Simulation summary

| formula | space group | system | functional | remark | result | experiment |
|---|---|---|---|---|---|---|
| GeSi4C4Sn | R3m | +0.8% biaxial strain in the (0001) plane | GGA-PBE | - | density of electronic states g(E) within roughly 0.2 eV on either side of the Fermi level 0.120 states/eV per atom; half-trace of the in-plane stress tensor (compression negative) 2.608 GPa | - |
| TaNbNi2Al4 | Cm | at 2.5 GPa | DFT-LDA | - | density of electronic states g(E) within roughly 0.2 eV on either side of the Fermi level 0.745 states/eV per atom | - |
| gamma-TiH | P42/mmc | +1.5% biaxial strain in the (001) plane | PW91 | - | density of electronic states g(E) within roughly 0.2 eV on either side of the Fermi level 0.599 states/eV per atom; Fermi velocity averaged over the Fermi surface 2.463 10⁵ m/s; half-trace of the in-plane stress tensor (compression negative) 2.598 GPa | - |
| face-centered cubic Au | - | - | GGA-PBE | - | density of electronic states g(E) within roughly 0.2 eV on either side of the Fermi level 0.291 states/eV per atom; Fermi velocity averaged over the Fermi surface 13.29 10⁵ m/s; polycrystalline shear modulus in the Voigt-Reuss-Hill approximation 18.61 GPa; Young's modulus E in the Hill approximation 53.47 GPa; elastic stiffness c11 154.8 GPa; elastic stiffness c12 132.9 GPa | shear modulus 28.5 GPa (fcc), Young's modulus 78 GPa (isotropic), C11 192.44 GPa (single crystal, 296.5 K), C12 157 GPa (fcc) |
| TaMo3C4 | #221 | - | GGA-PBEsol | - | density of electronic states g(E) within roughly 0.2 eV on either side of the Fermi level 0.552 states/eV per atom; polycrystalline shear modulus in the Voigt-Reuss-Hill approximation 186.9 GPa; Young's modulus E in the Hill approximation 476.9 GPa; elastic stiffness c11 737.5 GPa; elastic stiffness c12 162.9 GPa; elastic stiffness c44 139.2 GPa | - |
| ordered Si0.5Ge0.125Sn0.375 | #8 | +2.4% (001) biaxial strain | DFT-LDA | - | density of electronic states g(E) within roughly 0.2 eV on either side of the Fermi level 0.051 states/eV per atom | - |
| Cr3Si-type Mo3Si | - | -3% (110) biaxial strain | SCAN | doubtful | density of electronic states g(E) within roughly 0.2 eV on either side of the Fermi level 0.392 states/eV per atom | - |
| Ti2Mo2CN3 | P3m1 | -1.5% uniaxial strain along [0001] | WC | doubtful | density of electronic states g(E) within roughly 0.2 eV on either side of the Fermi level 0.617 states/eV per atom; spin polarization ratio near the Fermi energy -12.01 %; maximum spin magnetic moment on a single atom 0.337 Bohr magnetons | - |
| Fe2Co3Ag3 | #99 | - | DFT-LDA | - | density of electronic states g(E) within roughly 0.2 eV on either side of the Fermi level 0.790 states/eV per atom; maximum spin magnetic moment on a single atom 2.737 Bohr magnetons | - |
| PdCo3 | #166 | - | WC | - | density of electronic states g(E) within roughly 0.2 eV on either side of the Fermi level 1.163 states/eV per atom; Fermi velocity averaged over the Fermi surface 2.872 10⁵ m/s; spin polarization ratio near the Fermi energy -71.23 %; maximum spin magnetic moment on a single atom 1.810 Bohr magnetons | - |
| TiSi2 | #71 | - | r²SCAN | - | density of electronic states g(E) within roughly 0.2 eV on either side of the Fermi level 0.407 states/eV per atom; Fermi velocity averaged over the Fermi surface 6.713 10⁵ m/s | - |
| AuF | #225 | - | optB88-vdW | - | density of electronic states g(E) within roughly 0.2 eV on either side of the Fermi level 0.879 states/eV per atom; Fermi velocity averaged over the Fermi surface 2.425 10⁵ m/s | - |
| PbCdTe2 | #166 | -0.75% (0001) biaxial strain | GGA-PBEsol | doubtful | density of electronic states g(E) within roughly 0.2 eV on either side of the Fermi level 0.132 states/eV per atom | - |
| MnNiInSn | #216 | - | PW91 | - | density of electronic states g(E) within roughly 0.2 eV on either side of the Fermi level 0.428 states/eV per atom; Fermi velocity averaged over the Fermi surface 5.036 10⁵ m/s; spin polarization ratio near the Fermi energy 30.57 %; maximum spin magnetic moment on a single atom 3.946 Bohr magnetons | - |
| PtPd3Si4 | R3 | on the lattice of PtNi3Si4 | r²SCAN+rVV10 | - | density of electronic states g(E) within roughly 0.2 eV on either side of the Fermi level 0.326 states/eV per atom | - |
| IrCo2PtSi4 | #6 | - | GGA-PBEsol | - | density of electronic states g(E) within roughly 0.2 eV on either side of the Fermi level 0.287 states/eV per atom | - |
| beta′-AgZn | - | - | GGA-PBE | - | density of electronic states g(E) within roughly 0.2 eV on either side of the Fermi level 0.252 states/eV per atom; Fermi velocity averaged over the Fermi surface 13.92 10⁵ m/s | - |
| TiAu | #221 | using the TiZn cell parameters | GGA-PBE | - | density of electronic states g(E) within roughly 0.2 eV on either side of the Fermi level 1.297 states/eV per atom; Fermi velocity averaged over the Fermi surface 2.873 10⁵ m/s; spin polarization ratio near the Fermi energy 24.98 %; elastic stiffness c12 221.4 GPa; elastic stiffness c44 84.30 GPa; maximum spin magnetic moment on a single atom 0.582 Bohr magnetons | unstrained TiAu (orthorhombic Pmma): ordered moment 0.15 μB (for Ti, neutron diffraction) |
| Ti2Ta2NbCo5 | #123 | +3% (110) biaxial strain | vdW-DF | - | density of electronic states g(E) within roughly 0.2 eV on either side of the Fermi level 1.223 states/eV per atom; half-trace of the in-plane stress tensor (compression negative) 3.959 GPa | - |
| ordered Sn0.125Si0.375Ge0.5 | #160 | -2.25% (0001) biaxial strain | DFT-LDA | - | density of electronic states g(E) within roughly 0.2 eV on either side of the Fermi level 0.103 states/eV per atom; strain energy 11.89 meV per atom; half-trace of the in-plane stress tensor (compression negative) -3.799 GPa | - |
| CoAuCuIn | #216 | -2.4% (110) biaxial strain | GGA-PBE | - | density of electronic states g(E) within roughly 0.2 eV on either side of the Fermi level 0.627 states/eV per atom; Fermi velocity averaged over the Fermi surface 4.699 10⁵ m/s; spin polarization ratio near the Fermi energy -21.33 %; maximum spin magnetic moment on a single atom 0.472 Bohr magnetons | - |
| fcc Cu | - | - | PBE+D3(BJ) | - | density of electronic states g(E) within roughly 0.2 eV on either side of the Fermi level 0.297 states/eV per atom | - |
| TaSnS3Se | - | 2D sheet, in-plane εxx = εyy = +1% | GGA-PBEsol | - | density of electronic states g(E) within roughly 0.2 eV on either side of the Fermi level 0.387 states/eV per atom; strain energy 1.651 meV per atom; average in-plane stress σ2D (+ tensile, − compressive) 0.690 N/m | - |
| MoV4C5 | #166 | under an applied pressure of 8 GPa | r²SCAN | - | density of electronic states g(E) within roughly 0.2 eV on either side of the Fermi level 0.565 states/eV per atom | - |